DFT results

According to B3LYP, rutile PbO2 has a calculated smallest direct gap of 0.31 eV. According to G0W0 from HSE06, orthorhombic BaBr2 (using the r2SCAN-rVV10 relaxed structure) has a calculated smallest direct gap of 7.00 eV. At the evGW0 level, Na2ZnGe2Se6 [I4/mcm] (using the r2SCAN-rVV10 relaxed structure) shows a calculated smallest direct gap of 3.15 eV. At the DFT-HSE06 level, K2Au2SnS4 [P-1] shows a calculated smallest direct gap of 3.10 eV. At the r2SCAN+D4 level, Re2O7 [P212121] shows a calculated smallest direct gap of 3.24 eV. At the B3LYP level, Rb4Ge(P2S6)2 [C2/c] (using the r2SCAN-rVV10 relaxed structure) shows a calculated smallest direct gap of 3.48 eV. According to QSGW, Tl2Hg3Se4 [C2/c] (using the r2SCAN-rVV10 relaxed structure) has a calculated smallest direct gap of 2.26 eV. Experiment gives it an optical gap of 1.57 eV (at an unstated temperature). At the optB86b-vdW level, natrotantite (Na2Ta4O11) shows a calculated smallest direct gap of 3.63 eV. Measurements on it find a smallest direct gap of 4.5 eV (powder, UV-vis diffuse reflectance). At the evGW0 level, Mg2Pb [Fm-3m] (on the r2SCAN structure) shows a calculated smallest direct gap of 0.74 eV. According to HSE06, corrected for spin-orbit coupling, AuTeI [P21/c] has a calculated smallest direct gap of 1.53 eV. Experimentally, it has an optical gap of 0.9 eV (approximate value, spectral reflectance). At the HSE06, corrected for spin-orbit coupling level, CsGeI3 [R3m] shows a calculated smallest direct gap of 1.37 eV. Experimentally, it has a band gap of 1.6 eV. At the DFT-PBEsol level, HgSO4 [Pmn21] shows a calculated smallest direct gap of 1.85 eV.